Computed values

compound  symmetry  method  result  measured
Mg3Zn2Se2Te3  R3m  DFT (r2SCAN)  density 4.285 g/cm³; mean distance to the nearest neighbour 2.601 Å; lattice constant a 4.322 Å; lattice constant c 53.49 Å; mean distance from the Mg site to its 4 nearest neighbours 2.698 Å  -
Cu6SnWS8  F-43m  DFT (r2SCAN)  density 4.948 g/cm³; mean distance to the nearest neighbour 2.294 Å; lattice constant a 10.81 Å; mean distance from S to its 4 nearest neighbours 2.320 Å  density = 4.917 g/cm³ (cubic, calculated from X-ray cell), a = 10.818 Å (kiddcreekite, cubic)
YAu2Si2  I4/mmm  DFT (r2SCAN)  density 9.741 g/cm³; mean distance to the nearest neighbour 2.576 Å; lattice constant a 4.248 Å; lattice constant c 10.18 Å; mean distance from the Y site to its 16 nearest neighbours 3.265 Å  a = 4.23, c = 10.18 Å (ThCr2Si2 type, X-ray powder diffraction)
ScRbO2  R-3m  DFT (r2SCAN)  density 4.061 g/cm³; mean distance to the nearest neighbour 2.253 Å; lattice constant a 3.276 Å; lattice constant c 21.43 Å; mean distance from the Rb site to its 2 nearest neighbours 2.521 Å  a = 3.25, c = 19.2 Å (powder, X-ray diffraction)
tetragonal CsRbMgSe<sub>2</sub>  I-4m2  hybrid DFT (HSE06)  density 3.467 g/cm³; mean distance to the nearest neighbour 3.224 Å; lattice constant a 4.993 Å; lattice constant c 15.39 Å; mean distance from the Rb site to its 4 nearest neighbours 2.990 Å  -
trigonal Ca<sub>2</sub>H<sub>2</sub>O<sub>2</sub>ClBr  P3m1  hybrid DFT (HSE06)  density 2.823 g/cm³; mean distance to the nearest neighbour 1.762 Å; lattice constant a 3.900 Å; lattice constant c 10.25 Å; mean distance from the Ca site to its 3 nearest neighbours 2.345 Å  -
Ag2PS3  Imm2  DFT (PBEsol)  density 4.617 g/cm³; mean distance to the nearest neighbour 2.247 Å; lattice constant a 4.127 Å; lattice constant b 11.01 Å; lattice constant c 5.428 Å; mean distance from the P site to its 4 nearest neighbours 2.169 Å  -
trigonal Li<sub>3</sub>LaSb<sub>2</sub>  P-3m1  hybrid DFT (HSE06)  density 4.871 g/cm³; mean distance to the nearest neighbour 2.870 Å; lattice constant a 4.618 Å; lattice constant c 7.443 Å; mean distance from the Sb site to its 10 nearest neighbours 3.066 Å  -